Simulation summary

At the r²SCAN+rVV10 level, the (33-1) facet of Hg3S2Se (Cc) shows a surface energy of 0.3 J/m2.

At the HSE level, gadolinium zirconate pyrochlore shows a calculated band gap of 4.6 eV.

According to r²SCAN+rVV10, the (111) facet of yttrium tetraboride (P4/mbm) has a surface energy of 2.3 J/m2.

At the r²SCAN level, Heusler AlCu2Hf (Fm-3m) shows a bulk modulus of 149 GPa.

According to r²SCAN+rVV10, GeSe2Sr (P2_1/c) has a bulk modulus of 35 GPa.

According to RPBE, the (011) facet of AlAu8In2 (Immm) (remark: relaxed again to a b axis 12% longer than its try's) has an adsorption energy of H by RPBE of 0.143 eV, an adsorption energy of CO by RPBE of -0.08 eV and an adsorption energy of H less that of CO by RPBE of 0.22 eV.

According to r²SCAN, the (012) facet of Al2Ta (Pnma) has a work function of 4.3 eV.

At the r²SCAN+rVV10 level, the (211) surface of Ba2ZnN2 (I4/mmm) shows a surface energy of 0.6 J/m2.

At the r²SCAN+rVV10 level, the (110) surface of Tl2CdSiTe4 (I-42m) (remark: may be polar) shows a surface energy of 0.6 J/m2.

At the r²SCAN level, chalcopyrite CuAlSe2 (I-42d) shows a density of 4.77 g/cm³, an energy above competing phases of -37 meV/atom and a cohesive energy of 3.89 eV/atom. Experimentally, CuAlSe2 (I-42d) has a density of 4.7 g/cm³ (chalcopyrite).

At the the study of doping limits (r²SCAN, against HSE06's band edges) level, ordered Cd0.25Zn0.75Se (P-43m) shows a n-type doping limit below the conduction-band bottom of -0.34 eV and a p-type doping limit above the valence-band top of -0.32 eV.

At the r²SCAN+U with independent particles and HSE06's gap level, CaGeMnO4 (Pnma) (gap: HSE06, wavelength: 589, thickness: 500) shows a spread of the onset of absorption between polarisations of 0.35 eV, an absorption coefficient at 589 nm of 0.00 per μm, a limiting solar efficiency of a film 500 nm thick of 0.2 %, an electronic permittivity by independent particles of 3.16 and a Abbe number of 39.4.

At the r²SCAN level, the (110) surface of BaMnO4 (Pnma) shows a work function of 5.3 eV.

At the r²SCAN level, CuGeLi2 (F-43m) shows a mean energy of a set of vacancies of 0.77 eV.

At the optB86b-vdW level, Cu3Mg2Rh (R-3m) shows a net moment of 0.0 μB/atom.

At the a search for surface states (r²SCAN) level, indium oxyfluoride (Fddd) (remark: may differ on a face or cut of like energy) shows a calculated reach of empty surface states into the gap of 0.10 eV, a calculated reach of filled surface states into the gap of 0.00 eV and a calculated part of the gap that surface states fill of 0.10 eV.

At the r²SCAN+D4 level, TaTe6Zr2 (C2/m) shows a calculated band gap of 0.0 eV.

According to r²SCAN, Al2OY4 (I4/mmm) has an energy of formation of -1.1 eV/atom.

At the RPBE level, the (121) surface of FePd4 (I4/m) (remark: on (121), next to Fe and Pd) shows a barrier to splitting gaseous N2 in RPBE of 2.72 eV, an energy of N2's fragments side by side in RPBE of 1.60 eV and a transition-state energy for splitting N2 in RPBE of 2.72 eV.

At the r²SCAN level, Cu3Ni5 (R-3m) shows a largest atomic moment of 0.63 μB, a magnetisation of 0.36 T, a size of the spin polarisation at Fermi level of 62 % and a lead of parallel spins over the best other order of 16 meV per magnetic atom.

At the HSE06 with spin-orbit coupling level, cubic inverse perovskite Ca3GeO shows an excess of the least direct gap over the band gap by HSE06 with spin-orbit coupling of 0.00 eV and a narrowing of HSE06's band gap by spin-orbit coupling of 0.06 eV.

According to r²SCAN, the (51-3) facet of Ba2Cu2HfSe5 (C2/m) has a surface energy of 0.4 J/m2.

At the r²SCAN+U level, La2MoO6 (I4_1/acd) (spin-restricted) shows a volume of 15 Å³/atom. As measured, La2MoO6 (I-42m) has a volume of 14.85 Å³/atom (diffraction).

According to r²SCAN, HfO8Sr6 (Fm-3m) has a net moment of 0.0 μB/atom.